Computed values

formula; space group; system; method; remark; result; observed
niobium(V) iodide; P-1, triclinic; -; BLYP; it relaxed far from the starting structure; "cell parameter a 12.702 angstrom; b 13.576 angstrom; c-axis lattice parameter 16.220 angstrom; α 113.28 °; unit cell parameter beta 89.48 °; lattice angle γ 117.58 °"; a = 7.591, b = 10.322, c = 6.977 Å (X-ray diffraction, on the paper's own axes)
beta-gallium monosulfide; P63/mmc, hexagonal; -; GGA-PBEsol; -; electronic contribution to the dielectric constant 6.20; electronic permittivity = 6.54 (beta, hexagonal layered, single crystal, in the basal plane, 300 K, refractive index dispersion from transmission and reflection)
perovskite calcium metastannate; -; -; HSE06+D3; -; average volume per atom 12.0 Å³/atom; volume = 12.42 Å³/atom (diffraction)
copper(II) aluminate spinel; -; -; PBE0; -; average volume per atom 9.4 Å³/atom; volume = 9.40 Å³/atom (diffraction)
SrZrO3; Pnma; -; HSE06; -; formation energy per atom -3.43 eV/atom; formation enthalpy = -1767.3 kJ/mol (298 K)
Cs2HgCl4; Pnma; -; r²SCAN; -; "isotropic shear modulus 3.39 GPa; Young's modulus (isotropic average) 9.16 GPa; Poisson's ratio of a randomly oriented polycrystal 0.351; stiffness matrix element C12 7.7 GPa; stiffness matrix element C13 6.7 GPa; stiffness matrix element C33 10.8 GPa"; -
DyFeO3; Pnma; -; LDA; -; "cell parameter a 5.435 angstrom; b 7.216 angstrom; c-axis lattice parameter 4.985 angstrom"; a = 5.304, b = 5.598, c = 7.624 Å (orthorhombic perovskite, powder, 300 K, Pbnm setting, x-ray diffraction, on the paper's own axes)
cubic Laves phase HfZn2; -; -; r2SCAN+rVV10; -; average volume per atom 15.9 Å³/atom; volume = 16.34 Å³/atom (diffraction)
wurtz-stannite AgCd2GaS4; -; -; PBE0; -; average volume per atom 23.6 Å³/atom; volume = 23.30 Å³/atom (293 K, diffraction)
AlB2-type uranium diboride; -; -; GGA-PBE; -; formation energy per atom -0.59 eV/atom; formation enthalpy = -39.3 kcal/mol (298 K)
chalcopyrite LiInTe2; I-42d; on the r2SCAN+rVV10 structure; evGW0; -; calculated minimum vertical gap between the valence and conduction bands 2.86 eV; band gap = 1.5 eV (tetragonal, direct)
ZrPd; Cmcm; -; PET-OMat (a learned potential that was trained on PBE), at its own relaxed structure and not DFT's; -; formation energy per atom -0.66 eV/atom; ZrPd (Cm): formation enthalpy = -122.6 kJ/mol (high-temperature mixing calorimetry at 1400 K)
Sr-åkermanite (distrontium magnesium disilicate); P-421m, tetragonal; on the r2SCAN structure; G0W0 and the Bethe-Salpeter equation, for the lowest exciton, which may be dark or indirect; estimated for the indirect exciton, with the direct one at 7.21 eV; calculated Eg (optical) 6.88 eV; optical gap = 7.0 eV (roughly, between 10 K and room temperature, from the excitation spectra of Eu²⁺)
beta-manganous sulfide; F-43m, cubic; -; revPBE+D3; D3 may have made this false; formation energy per atom -0.87 eV/atom; formation enthalpy = -47.6 kcal/mol (β, sphalerite, 298 K)
alpha-strontium metasilicate; -; -; GGA-PBEsol; -; "cell parameter a 12.317 angstrom; b 7.133 angstrom; c-axis lattice parameter 10.862 angstrom; unit cell parameter beta 111.66 °"; a = 12.305, b = 7.129, c = 10.861 Å (single crystal, single-crystal diffraction, on the paper's own axes)
C15 ZrZn2; -; -; GGA-PBEsol; -; m_spin(Zr) 0.48 μ_B; -